Crystal	Symmetry	Case	Functional	Remark	Result	measured
magnesium cadmium fluoride Mg3CdF8	Cmmm	(100) plane strained biaxially by -1.5%	PBEsol	-	strain-induced change in total energy 4.435 meV/atom; average in-plane stress (tensile positive) -3.494 GPa	-
intermetallic Ti4Co2LiIn4	P2/m	-	SevenNet-l3i5 (machine-learned potential)	without LO-TO splitting	highest Γ-point phonon frequency 450 cm^-1	-
intermetallic FeCoNi	P3m1	using the RuCoNi cell parameters	r2SCAN	-	net magnetization 1.79 μB per atom	unstrained Fe0.333Co0.333Ni0.333 (alloy, Fm-3m): saturation moment per atom 1.702 μB (5 K, SQUID magnetometry)
magnesium manganese nitride Mg2MnN3	P-1	-2% [001] uniaxial strain	PBEsol	-	cell parameter a 5.242 Å; unit cell dimension b 5.322 Å; c-axis length 5.783 Å; ρ_calc 3.455 g/cm³; average nearest-neighbor distance 1.842 Å; shortest N–X distance (X in the first shell) 1.678 Å	-
intermetallic WSn2	Fddd	-	PBEsol	-	cell volume per atom 20.5 Å^3/atom	-
CaAuCd3	I4mm	-	PBEsol	-	softest optical mode frequency at q = 0 (negative if unstable) 62.89 cm^-1	-
titanium tin antimonide Ti4SnSb	P-6m2	-	MS2	-	N(E) within ~0.2 eV of E_F 1.110 states/eV per atom	-
PbNiPt2O6	Cmmm	-	r2SCAN	-	cell volume per atom 12.1 Å^3/atom	-
K2CuAgHf2S6	Amm2	-	HSE06	-	calculated energy band gap 1.78 eV	-
bismuth hafnium zirconium nitride BiHfZr2N4	P2/m	-	LDA	doubtful: it includes the strain energy of another functional's geometry	E_f -1.27 eV/atom	-
AgPbTeF	P4/nmm	-	r2SCAN	-	softest optical mode frequency at q = 0 (negative if unstable) 30.07 cm^-1	-
BaAg2GeSe3S	Cm	(010) plane strained biaxially by +1.5%	r2SCAN	-	cell parameter a 8.482 Å; unit cell dimension b 9.920 Å; c-axis length 6.566 Å; ρ_calc 5.430 g/cm³; average nearest-neighbor distance 2.509 Å; shortest Ag–X distance (X in the first shell) 2.593 Å	-
rubidium potassium silver arsenide RbKAgAs	P21/m	-	r2SCAN	-	E_f -0.49 eV/atom	-
MoOBr2 (molybdenum oxide dibromide)	C2/m	(100) plane strained biaxially by +3.6%	r²SCAN+rVV10	-	cell volume per atom 22.3 Å^3/atom	-
La2Nb2C3	C2/m	-	PET-OMat-S (machine-learned potential)	-	cell volume per atom 17.8 Å^3/atom	-
Zr4N2SbS	P-6m2	-	SevenNet-l3i5 (machine-learned potential)	doubtful: it relaxed to a cell whose proportions differ from the given one's by over 8%	elastic stiffness c44 60.14 GPa; isotropic Poisson ratio (VRH) 0.353; longitudinal sound speed in the polycrystalline material 5.854 km s⁻¹; polycrystalline transverse sound velocity 2.792 km s⁻¹; Debye characteristic temperature from elastic data 368.6 K	-
Ru2Rh4Ni5	P-1	-	MACE-MPA-0 (machine-learned potential)	-	cell volume per atom 12.8 Å^3/atom	-
Ag2CuSnSe4	I-4	-	optB88-vdW	doubtful: it includes the strain energy of another functional's geometry	E_f -0.15 eV/atom	-
intermetallic PtPdCuGa	P4mm	-	LDA	-	N(E) within ~0.2 eV of E_F 0.279 states/eV per atom; average v_F 8.421 10⁵ m/s	-
AuCl3 (auric chloride)	P21/c	external pressure of 4 GPa	vdW-DF2	-	cell volume per atom 23.8 Å^3/atom	AuCl3 (P21/c) at ambient pressure: volume 26.81 Å³/atom (diffraction)
intermetallic TaRh2	Immm	using the TaPd2 cell parameters	PET-OMat-S (machine-learned potential)	-	G_H 60.21 GPa; E_VRH 164.2 GPa; isotropic Poisson ratio (VRH) 0.364; longitudinal sound speed in the polycrystalline material 4.572 km s⁻¹; polycrystalline transverse sound velocity 2.115 km s⁻¹; Debye characteristic temperature from elastic data 282.0 K	-
manganese rhodium cobalt silicide MnRhCoSi	F-43m	-	LDA	doubtful: it includes the strain energy of another functional's geometry	E_f -0.38 eV/atom	-
intermetallic Sr2AuAl	Amm2	-	r²SCAN+SOC	-	cell volume per atom 31.5 Å^3/atom	-
Ta3WC3	R3m	-	r2SCAN	-	N(E) within ~0.2 eV of E_F 0.447 states/eV per atom	-